Computed values

Formula & Symmetry & System & Functional & Remark & Result & lab value \\
\hline
Li$_{2}$Mg$_{2}$SbBi & P4mm & - & PET-OMat-S (machine-learned potential) & - & ΔE$_{f}$ -0.41 eV per atom & - \\
InBr2I & P63/mmc & - & GGA-PBEsol & without LO-TO splitting & top zone-centre optical mode 200 cm^-1 & - \\
Sr4SSe3 & P4/mmm & - & GGA-PBEsol & - & V/N 29.0 A^3/atom & - \\
Sc2MnRu2Sn & C2/m & - & r²SCAN & - & theoretical E$_{g}$ 0.00 eV & - \\
cristobalite-type GeO$_{2}$ & P4$_{1}$2$_{1}$2 & - & r²SCAN50+SOC & - & theoretical E$_{g}$ 9.52 eV & GeO2 (rutile, P42/mnm): band gap 4.68 eV (10 K, optical absorption) \\
SrCaCd$_{2}$Sn$_{2}$ & P3m1 & - & r²SCAN & - & K$_{0}$ 44 GPa & - \\
AlB$_{2}$PAs$_{2}$ & Imm2 & uniaxial [010] strain of +2.4% & PET-OMat-S (machine-learned potential) & without LO-TO splitting & top zone-centre optical mode 658 cm^-1 & - \\
CuCo2Ni2 & C2/m & - & MACE-MPA-0 (machine-learned potential) & - & largest normal-mode wavenumber at the simulation cell's Brillouin-zone center 276.8 cm^-1 & - \\
HfSe$_{2}$I$_{2}$ & C2/m & - & rVV10 & - & K$_{0}$ 21 GPa & - \\
NaScTiPbO$_{6}$ & R3 & - & Hartree-Fock & doubtful: it includes the strain energy of another functional's geometry & energy relative to the composition-weighted average of NaScPb$_{2}$O$_{6}$ and NaScTi$_{2}$O$_{6}$ in their R3 forms -4.644 meV atom⁻¹ & - \\
PtTeBr2 & P21/m & - & r²SCAN+rVV10+SOC & - & theoretical E$_{g}$ 1.14 eV & - \\
V$_{2}$AlZn$_{5}$ & C222 & - & HSE12s & - & V/N 15.4 A^3/atom & - \\
Rb$_{3}$K$_{2}$AgBi$_{2}$ & R$\bar{3}$m & - & HSE & - & theoretical E$_{g}$ 0.66 eV & - \\
Sc$_{4}$P$_{3}$N & Pm$\bar{3}$m & - & HISS & - & K$_{0}$ 120 GPa & - \\
Cu$_{3}$PTe$_{4}$ & P$\bar{4}$3m & - & GGA-PBEsol & - & ΔE$_{f}$ 0.04 eV per atom & - \\
Zr2CoIr3In2 & C222 & +3% biaxial strain in the (010) plane & GGA-PBEsol & - & V/N 16.6 A^3/atom & - \\
Ni$_{5}$Al$_{3}$ & Cmmm & +2% biaxial strain in (100), no Poisson relaxation & r²SCAN & - & lowest zone-center optical phonon frequency (negative if imaginary) 114.5 cm^-1 & - \\
In$_{3}$AlSb$_{3}$As & Cm & uniaxial [100] strain of -1% & HSE & - & theoretical direct gap E$_{g}$,dir 0.490 eV & - \\
GeSi$_{8}$C & R3m & - & MACE-MPA-0 (machine-learned potential) & - & lowest zone-center optical phonon frequency (negative if imaginary) 67.24 cm^-1 & - \\
Na3AsSe4 & I-43m & - & TASK & - & m$_{e}$* 0.56 mₑ & - \\
RbPbIrH$_{6}$ & P3m1 & - & LDA & - & directionally averaged hole effective mass (harmonic mean) 1.199 mₑ & - \\
ordered Sn$_{0.5}$Ge$_{0.5}$O$_{2}$ & Cmmm & - & HSEsol & - & V/N 10.4 A^3/atom & - \\
RhBr$_{3}$ & C2/m & external pressure of 1 GPa & HSE06+D3 & - & lowest zone-center optical phonon frequency (negative if imaginary) 78.50 cm^-1 & - \\
ScIn$_{2}$AlN$_{4}$ & R$\bar{3}$m & +2.4% (0001) biaxial strain & GGA-PBEsol & - & V/N 11.5 A^3/atom & - \\